Calculated properties

RPBE+D3+SOC gives silver aluminate (AgAlO2) in R3m, #160 (at 3 GPa) a calculated VBM–CBM gap of 1.14 eV. Measurements on AgAlO2 (β, cristobalite type) at ambient pressure find a band gap of 2.95 eV.

PBE0 predicts that Cs2TiF6 in P-3m1 has a calculated VBM–CBM gap of 7.94 eV.

PBE0 gives B20 ruthenium monosilicide (remark: doubtful: the step to a band edge, which was taken from another method's bands, may not hold here) a calculated VBM–CBM gap of 1.39 eV. In the lab, it shows a band gap of 0.26 eV (electrical transport).

HSE06@PBE predicts that Ca3SnI8 in P3m1, #156 has a calculated VBM–CBM gap of 2.73 eV.

HSE06@PBE gives InAl3Sb4 in Pm (at 0.5 GPa) a calculated VBM–CBM gap of 1.32 eV.

HSE06@PBE predicts that Ga4TeSe2S in Cm, #8 (+1.2% (001) biaxial strain) has a calculated VBM–CBM gap of 1.00 eV.

HSE06@PBE gives CsNbO3 in R3m a calculated VBM–CBM gap of 5.12 eV.

r2SCAN+rVV10 predicts that Sc3InAlN5 in Cm, #8 has a calculated VBM–CBM gap of 1.30 eV.

HSE06@PBE predicts that MgHg4S5 in I-4 has a calculated VBM–CBM gap of 1.11 eV.

rSCAN predicts that lutetium niobate (LuNbO4) in P-4m2, #115 (in the unit cell of ScNbO4) has a calculated VBM–CBM gap of 1.66 eV.

PBE+D3(BJ) predicts that Sn2S3Se in Imm2 (+1.5% biaxial strain in the (001) plane, other dimensions held) has a calculated VBM–CBM gap of 0.63 eV.

GLLB-SC predicts that a 2D slab of MgZnAsCl (biaxially strained in plane by -0.5%) has a calculated VBM–CBM gap of 1.70 eV.